DFT results

Formula; Symmetry; System; Functional; Remark; Result; lab value
K3W4O12; Im-3m; at 12 GPa; DFT-r2SCAN; doubtful; D(E) averaged from about 0.4 eV below to about 0.4 eV above EF 0.165 states/eV per atom; -
aluminium nitride; #194; starting prototype: NiAs; AM05; -; E − EWZ 243.8 meV atom⁻¹; -
Mg3P2; P-3m1; -0.5% biaxial strain in the (0001) plane; PET-OMat-S (machine-learned potential); -; "energy difference ΔE with respect to the unstrained lattice 0.447 meV atom⁻¹; average in-plane normal stress (+ tensile, − compressive) -0.732 GPa"; -
MgCd3Zn2S6; P3m1; -; DFT-r2SCAN; -; electron effective mass 0.19 mₑ; -
HfWO5; #107; -; DFT (LDA); -; E_f -2.9 eV atom⁻¹; -
NaPt3Al; P6/mmm; +2% uniaxial strain along [0001]; PET-OMAD-S (machine-learned potential); -; "energy difference ΔE with respect to the unstrained lattice 4.466 meV atom⁻¹; σ (uniaxial, tension positive) 4.250 GPa"; -
Sr2MgB2O6; #12; under biaxial strain of +1.5% in the (010) plane; DFT-PBE; -; calculated Eg 4.4 eV; unstrained Sr2MgB2O6 (C2/m): optical gap = 7.21 eV (single crystal, UV cut-off edge in transmission)
Ti2TaCu3; #156; at p = 15 GPa; DFT-PBEsol; -; "a-axis length 2.643 Å; length of lattice vector c 13.07 Å; crystallographic density Dx 9.810 g/cm^3; average nearest-neighbor distance 2.580 Å; minimum first-shell coordination distance d_min of Ti 2.615 Å; maximum distance from Ti to its first-shell neighbors 2.912 Å"; -
PbSi3; P3m1; -; DFT-PBEsol; -; calculated Eg 0.0 eV; -
Hf8Al2C3N3; #156; -; PET-OMat-S (machine-learned potential); -; E_f -1.2 eV atom⁻¹; -
3R-WS2; R3m; -; DFT (LDA); -; lowest zone-center optical phonon frequency (negative if imaginary) 300.4 cm⁻¹; -
orthorhombic silicon(IV) selenide; -; under biaxial strain of +1.5% in the (001) plane; r²SCAN+D3(BJ); -; electron effective mass 0.74 mₑ; -
MoSeTe; #156; [11-20]–[0001] shear strain: +1.5%; r²SCAN+rVV10; -; calculated Eg 0.2 eV; -
Si2CGe; #8; under biaxial strain of -1% in the (010) plane; CHGNet 0.3.0 (machine-learned potential); doubtful: it relaxed to a cell whose proportions differ from the given one's by over 8%; volume per atom 15 Å^3/atom; -
lutetium orthotantalate; #31; -; SevenNet-0 (machine-learned potential); -; lowest zone-center optical phonon frequency (negative if imaginary) 17.06 cm⁻¹; -
PbZn2S2Se; #156; -; HSEsol; -; calculated lowest direct band-gap energy E_dir 1.361 eV; -